Computed values

tetragonal CdNi2O4 (I41/amd, no. 141) by Boltzmann equation in r2SCAN+U (remark: without scattering by spins) => lattice thermal conductivity anisotropy κ_max/κ_min at room temperature (r2SCAN+U, BTE) 1.38, lattice thermal conductivity along the least conductive direction at room temperature (BTE, r2SCAN+U) 6.96 W m⁻¹ K⁻¹, average lattice thermal conductivity at room temperature (r2SCAN+U) 8.73 W m⁻¹ K⁻¹
Sr3CuMnO6 (C2/c) by Boltzmann equation in r2SCAN+U (remark: without scattering by spins) => lattice thermal conductivity anisotropy κ_max/κ_min at room temperature (r2SCAN+U, BTE) 1.62, lattice thermal conductivity along the least conductive direction at room temperature (BTE, r2SCAN+U) 3.91 W m⁻¹ K⁻¹, r2SCAN+U BTE lattice thermal conductivity κ_lat at room temperature, averaged over x, y and z 5.08 W m⁻¹ K⁻¹, orientationally averaged lattice contribution to the thermal conductivity for a crystallite size of 50 nm at room temperature (DFT+U, r2SCAN functional) 2.9 W m⁻¹ K⁻¹
MgNiO2 (P4/mmm) by Boltzmann equation in r2SCAN+U (remark: without scattering by spins) => lattice thermal conductivity anisotropy κ_max/κ_min at room temperature (r2SCAN+U, BTE) 1.04, lattice thermal conductivity along the least conductive direction at room temperature (r2SCAN+U) 43.1 W m⁻¹ K⁻¹, r2SCAN+U BTE lattice thermal conductivity κ_lat at room temperature, averaged over x, y and z 44.35 W m⁻¹ K⁻¹
orthorhombic MgFeGaO4 (Imma, no. 74) by Boltzmann equation in r2SCAN+U (remark: without scattering by spins) => lattice thermal conductivity anisotropy κ_max/κ_min at room temperature (r2SCAN+U, BTE) 1.04, lattice thermal conductivity along the least conductive direction at room temperature (r2SCAN+U) 20.69 W m⁻¹ K⁻¹, r2SCAN+U BTE lattice thermal conductivity κ_lat at room temperature, averaged over x, y and z 21.05 W m⁻¹ K⁻¹
orthorhombic Gd3YV4O16 (C222, no. 21) by Boltzmann equation in r2SCAN+U (remark: without scattering by spins) => lattice thermal conductivity anisotropy κ_max/κ_min at room temperature (r2SCAN+U, BTE) 1.25, lattice thermal conductivity along the least conductive direction at room temperature (BTE, r2SCAN+U) 5.89 W m⁻¹ K⁻¹, r2SCAN+U BTE lattice thermal conductivity κ_lat at room temperature, averaged over x, y and z 6.44 W m⁻¹ K⁻¹, orientationally averaged lattice contribution to the thermal conductivity for a crystallite size of 20 nm at room temperature (DFT+U, r2SCAN functional) 2.92 W m⁻¹ K⁻¹
monoclinic Mn2Ge3O8 (C2/m, no. 12) by Boltzmann equation in r2SCAN+U (remark: without scattering by spins) => lattice thermal conductivity anisotropy κ_max/κ_min at room temperature (r2SCAN+U, BTE) 1.63, lattice thermal conductivity along the least conductive direction at room temperature (BTE, r2SCAN+U) 8.41 W m⁻¹ K⁻¹, average lattice thermal conductivity at room temperature (r2SCAN+U) 10.98 W m⁻¹ K⁻¹
monoclinic CuMnO2 by Boltzmann equation in r2SCAN+U (remark: without scattering by spins) => lattice thermal conductivity anisotropy κ_max/κ_min at room temperature (r2SCAN+U, BTE) 3.00, lattice thermal conductivity along the least conductive direction at room temperature (BTE, r2SCAN+U) 10.38 W m⁻¹ K⁻¹, r2SCAN+U BTE lattice thermal conductivity κ_lat at room temperature, averaged over x, y and z 23.48 W m⁻¹ K⁻¹, orientationally averaged lattice contribution to the thermal conductivity for a crystallite size of 50 nm at room temperature (DFT+U, r2SCAN functional) 10.2 W m⁻¹ K⁻¹
delafossite CuFeO2 (R-3m, no. 166) by Boltzmann equation in r2SCAN+U (remark: without scattering by spins) => lattice thermal conductivity anisotropy κ_max/κ_min at room temperature (r2SCAN+U, BTE) 1.92, lattice thermal conductivity along the least conductive direction at room temperature (BTE, r2SCAN+U) 17.15 W m⁻¹ K⁻¹, r2SCAN+U BTE lattice thermal conductivity κ_lat at room temperature, averaged over x, y and z 22.39 W m⁻¹ K⁻¹, orientationally averaged lattice contribution to the thermal conductivity for a crystallite size of 20 nm at room temperature (DFT+U, r2SCAN functional) 6.82 W m⁻¹ K⁻¹; vs expt.: thermal conductivity 6 W/(m K) (304 K)
T′-La4Ni3O8 by Boltzmann equation in r2SCAN+U (remark: without scattering by spins) => lattice thermal conductivity anisotropy κ_max/κ_min at room temperature (r2SCAN+U, BTE) 1.95, lattice thermal conductivity along the least conductive direction at room temperature (BTE, r2SCAN+U) 3.18 W m⁻¹ K⁻¹, r2SCAN+U BTE lattice thermal conductivity κ_lat at room temperature, averaged over x, y and z 5.20 W m⁻¹ K⁻¹, orientationally averaged lattice contribution to the thermal conductivity for a crystallite size of 50 nm at room temperature (DFT+U, r2SCAN functional) 3.6 W m⁻¹ K⁻¹
trigonal MnSb2O6 (P-31m, no. 162) by Boltzmann equation in r2SCAN+U (remark: without scattering by spins) => lattice thermal conductivity anisotropy κ_max/κ_min at room temperature (r2SCAN+U, BTE) 2.08, lattice thermal conductivity along the least conductive direction at room temperature (BTE, r2SCAN+U) 6.05 W m⁻¹ K⁻¹, r2SCAN+U BTE lattice thermal conductivity κ_lat at room temperature, averaged over x, y and z 10.39 W m⁻¹ K⁻¹, orientationally averaged lattice contribution to the thermal conductivity for a crystallite size of 20 nm at room temperature (DFT+U, r2SCAN functional) 4.03 W m⁻¹ K⁻¹
Mn2TiO4 (P4322) by Boltzmann equation in r2SCAN+U (remark: without scattering by spins) => lattice thermal conductivity anisotropy κ_max/κ_min at room temperature (r2SCAN+U, BTE) 1.05, lattice thermal conductivity along the least conductive direction at room temperature (BTE, r2SCAN+U) 6.95 W m⁻¹ K⁻¹, r2SCAN+U BTE lattice thermal conductivity κ_lat at room temperature, averaged over x, y and z 7.07 W m⁻¹ K⁻¹, orientationally averaged lattice contribution to the thermal conductivity for a crystallite size of 50 nm at room temperature (DFT+U, r2SCAN functional) 3.1 W m⁻¹ K⁻¹
triclinic CuCd2(PO4)2 (P-1, no. 2) by Boltzmann equation in r2SCAN+U (remark: without scattering by spins) => lattice thermal conductivity anisotropy κ_max/κ_min at room temperature (r2SCAN+U, BTE) 1.37, lattice thermal conductivity along the least conductive direction at room temperature (BTE, r2SCAN+U) 3.21 W m⁻¹ K⁻¹, r2SCAN+U BTE lattice thermal conductivity κ_lat at room temperature, averaged over x, y and z 3.89 W m⁻¹ K⁻¹, orientationally averaged lattice contribution to the thermal conductivity for a crystallite size of 50 nm at room temperature (DFT+U, r2SCAN functional) 2.3 W m⁻¹ K⁻¹
monoclinic Ca2CoTaO6 (P21/m, no. 11) by Boltzmann equation in r2SCAN+U (remark: without scattering by spins) => lattice thermal conductivity anisotropy κ_max/κ_min at room temperature (r2SCAN+U, BTE) 1.30, lattice thermal conductivity along the least conductive direction at room temperature (BTE, r2SCAN+U) 3.56 W m⁻¹ K⁻¹, average lattice thermal conductivity at room temperature (r2SCAN+U) 3.99 W m⁻¹ K⁻¹
monoclinic Ca2Mn3O8 (C2/m, no. 12) by Boltzmann equation in r2SCAN+U (remark: without scattering by spins) => lattice thermal conductivity anisotropy κ_max/κ_min at room temperature (r2SCAN+U, BTE) 1.70, lattice thermal conductivity along the least conductive direction at room temperature (BTE, r2SCAN+U) 12.48 W m⁻¹ K⁻¹, average lattice thermal conductivity at room temperature (r2SCAN+U) 17.5 W m⁻¹ K⁻¹
LuWO4 (P2/c) by Boltzmann equation in r2SCAN+U (remark: without scattering by spins) => lattice thermal conductivity anisotropy κ_max/κ_min at room temperature (r2SCAN+U, BTE) 1.80, lattice thermal conductivity along the least conductive direction at room temperature (BTE, r2SCAN+U) 4.53 W m⁻¹ K⁻¹, average lattice thermal conductivity at room temperature (r2SCAN+U) 6.60 W m⁻¹ K⁻¹
triclinic PdVO3 (P-1, no. 2) by Boltzmann equation in r2SCAN+U (remark: without scattering by spins) => lattice thermal conductivity anisotropy κ_max/κ_min at room temperature (r2SCAN+U, BTE) 1.88, lattice thermal conductivity along the least conductive direction at room temperature (BTE, r2SCAN+U) 6.77 W m⁻¹ K⁻¹, r2SCAN+U BTE lattice thermal conductivity κ_lat at room temperature, averaged over x, y and z 10.60 W m⁻¹ K⁻¹
monoclinic GaMoO3 (C2/c, no. 15) by Boltzmann equation in r2SCAN+U (remark: without scattering by spins) => lattice thermal conductivity anisotropy κ_max/κ_min at room temperature (r2SCAN+U, BTE) 1.48, lattice thermal conductivity along the least conductive direction at room temperature (r2SCAN+U) 11.8 W m⁻¹ K⁻¹, r2SCAN+U BTE lattice thermal conductivity κ_lat at room temperature, averaged over x, y and z 14.49 W m⁻¹ K⁻¹
SrMgV(PO4)2 (P-1) by Boltzmann equation in r2SCAN+U (remark: without scattering by spins) => lattice thermal conductivity anisotropy κ_max/κ_min at room temperature (r2SCAN+U, BTE) 1.48, lattice thermal conductivity along the least conductive direction at room temperature (BTE, r2SCAN+U) 2.15 W m⁻¹ K⁻¹, average lattice thermal conductivity at room temperature (r2SCAN+U) 2.59 W m⁻¹ K⁻¹
double perovskite Ba2NiMoO6 (Fm-3m) by Boltzmann equation in r2SCAN+U (remark: without scattering by spins) => lattice thermal conductivity anisotropy κ_max/κ_min at room temperature (r2SCAN+U, BTE) 1.00, lattice thermal conductivity along the least conductive direction at room temperature (BTE, r2SCAN+U) 6.58 W m⁻¹ K⁻¹, r2SCAN+U BTE lattice thermal conductivity κ_lat at room temperature, averaged over x, y and z 6.58 W m⁻¹ K⁻¹, orientationally averaged lattice contribution to the thermal conductivity for a crystallite size of 20 nm at room temperature (DFT+U, r2SCAN functional) 3.0 W m⁻¹ K⁻¹
hexagonal Ba2CrTaO6 (P63/mmc, no. 194) by Boltzmann equation in r2SCAN+U (remark: without scattering by spins) => lattice thermal conductivity anisotropy κ_max/κ_min at room temperature (r2SCAN+U, BTE) 1.08, lattice thermal conductivity along the least conductive direction at room temperature (BTE, r2SCAN+U) 5.49 W m⁻¹ K⁻¹, average lattice thermal conductivity at room temperature (r2SCAN+U) 5.79 W m⁻¹ K⁻¹
CuCrSbO6 (P42nm) by Boltzmann equation in r2SCAN+U (remark: without scattering by spins) => lattice thermal conductivity anisotropy κ_max/κ_min at room temperature (r2SCAN+U, BTE) 1.13, lattice thermal conductivity along the least conductive direction at room temperature (BTE, r2SCAN+U) 13.61 W m⁻¹ K⁻¹, average lattice thermal conductivity at room temperature (r2SCAN+U) 14.2 W m⁻¹ K⁻¹
Gd2MoO6 (C2/c) by Boltzmann equation in r2SCAN+U (remark: without scattering by spins) => lattice thermal conductivity anisotropy κ_max/κ_min at room temperature (r2SCAN+U, BTE) 1.42, lattice thermal conductivity along the least conductive direction at room temperature (BTE, r2SCAN+U) 2.32 W m⁻¹ K⁻¹, r2SCAN+U BTE lattice thermal conductivity κ_lat at room temperature, averaged over x, y and z 2.70 W m⁻¹ K⁻¹, orientationally averaged lattice contribution to the thermal conductivity for a crystallite size of 50 nm at room temperature (DFT+U, r2SCAN functional) 1.9 W m⁻¹ K⁻¹
monoclinic Cu2CoB2O6 (P21/c, no. 14) by Boltzmann equation in r2SCAN+U (remark: without scattering by spins) => lattice thermal conductivity anisotropy κ_max/κ_min at room temperature (r2SCAN+U, BTE) 2.08, lattice thermal conductivity along the least conductive direction at room temperature (BTE, r2SCAN+U) 2.60 W m⁻¹ K⁻¹, orientationally averaged lattice contribution to the thermal conductivity for a crystallite size of 50 nm at room temperature (DFT+U, r2SCAN functional) 2.7 W m⁻¹ K⁻¹
rhombohedral ZnMnTi2O6 (R3, no. 146) by Boltzmann equation in r2SCAN+U (remark: without scattering by spins) => lattice thermal conductivity anisotropy κ_max/κ_min at room temperature (r2SCAN+U, BTE) 1.24, lattice thermal conductivity along the least conductive direction at room temperature (BTE, r2SCAN+U) 5.05 W m⁻¹ K⁻¹, r2SCAN+U BTE lattice thermal conductivity κ_lat at room temperature, averaged over x, y and z 5.86 W m⁻¹ K⁻¹, orientationally averaged lattice contribution to the thermal conductivity for a crystallite size of 50 nm at room temperature (DFT+U, r2SCAN functional) 3.4 W m⁻¹ K⁻¹